DFT results

At the PET-OMat-S (machine-learned potential) level, AlAsCa4 (P4/mmm) shows a formation enthalpy of -0.51 eV atom⁻¹.

At the OFR2 level, Hg2B (P-3m1) shows an electronic DOS in a window of about ±0.2 eV centered on the Fermi energy of 0.337 states/eV per atom.

At the optB86b-vdW level, AgCu2Sr2 (Immm) (remark: doubtful: it includes the strain energy of another functional's geometry) shows a formation enthalpy of -0.13 eV atom⁻¹.

Experimentally, unstrained MnO (rhombohedrally distorted rock salt, type-II antiferromagnetic, Fm-3m) has a highest zone-centre phonon of 293.6 cm⁻¹ (single crystal, 4.3 K, inelastic neutron scattering). According to SevenNet-0 (machine-learned potential), MnO (P63mc) (in the unit cell of CdO) (remark: without LO-TO splitting) has an ω_max(Γ) of 374 cm⁻¹.

In experiments on unstrained Nb2O5 (orthorhombic, Pbam), the band gap is 3.5 eV. According to SOGGA11, Nb2O5 (C2/m) (-0.8% [100] uniaxial strain) (remark: doubtful: it relaxed to a cell whose proportions differ from the given one's by over 8%) has a computed direct gap Eg,dir of 2.956 eV.

At the HISS level, InAl4P2Sb3 (R3m) shows a computed direct gap Eg,dir of 0.528 eV.

At the r²SCAN level, ScTiRh (P4/nmm) shows a V/N of 17.7 Å^3/atom.

According to r²SCAN, Mo3Se8Zr (P-3m1) (in the unit cell of Hf3ZrSe8) has a total magnetic moment per atom of 0.50 μB per atom.

According to r2SCAN+D3(BJ), CsInO4RbSc (P2/m) (in the unit cell of CsRbTlInO4) has a lowest optical phonon frequency at Γ (imaginary shown as negative) of 57.87 cm⁻¹, a mean high-frequency relative permittivity of 3.998 and a direction-averaged n(0) of 2.000.

At the PET-OMAD-S (machine-learned potential) level, TiMoSi4 (C2/m) shows a V/N of 13.5 Å^3/atom.

At the HSE level, Au2Sb (Fm-3m) shows a V/N of 22.9 Å^3/atom.

At the r2SCAN+rVV10 level, ordered W0.5Mo0.5O2 (R3m) shows a V/N of 11.2 Å^3/atom.

According to GGA-PBEsol, Nb2NiOsSn2 (I-42d) (remark: without LO-TO splitting) has an ω_max(Γ) of 253 cm⁻¹.

According to PET-OMat-S (machine-learned potential), HfIrGa5 (P4/mmm) has a lowest optical phonon frequency at Γ (imaginary shown as negative) of 73.09 cm⁻¹.

According to PET-OMat-S (machine-learned potential), YAu2Si2 (I4/mmm) (remark: without LO-TO splitting) has an ω_max(Γ) of 464 cm⁻¹.

At the EAM (force field) level, B11 AgTi (+2.4% strain along the [110] axis, no transverse cell relaxation) shows a lowest optical phonon frequency at Γ (imaginary shown as negative) of 75.19 cm⁻¹.

According to BEEF-vdW, Mo2P4TaZr (Amm2) has a formation enthalpy of -0.82 eV atom⁻¹.

According to r²SCAN, Ag2Cu2LaLuZn6 (Imm2) (-1.6% biaxial strain parallel to (010)) has an a-axis length of 5.141 angstrom, a length of lattice vector b of 8.711 angstrom, a lattice parameter c of 9.041 angstrom, a density of 8.605 g/cc, an average nearest-neighbour interatomic distance of 2.623 angstrom and a d_min(Lu–first shell) of 2.901 angstrom.

According to GGA-PBEsol, KN3 (R-3m) has a computed E_gap of 4.34 eV.

According to LDA, SbSeY2 (R-3m) has a bulk elastic modulus of 80 GPa.

According to CHGNet 0.3.0 (machine-learned potential), AlMgSc2 (Fm-3m) has a V/N of 21.1 Å^3/atom.

According to PET-OMAD-S (machine-learned potential), GaHf2 (I4/mmm) has a C44 of 87.74 GPa, a Poisson's ratio (Voigt–Reuss–Hill average) of 0.357, a longitudinal wave speed cL in a polycrystal of 3.584 km s⁻¹, a polycrystalline shear wave velocity of 1.689 km s⁻¹ and a Debye temperature from elastic constants of 210.6 K.

According to HSE, Nb2Rh3Ta (P4/mmm) (remark: without LO-TO splitting) has an ω_max(Γ) of 219 cm⁻¹.

At the GGA-PBEsol level, MgSiSb2 (I-42d) shows a V/N of 29.9 Å^3/atom.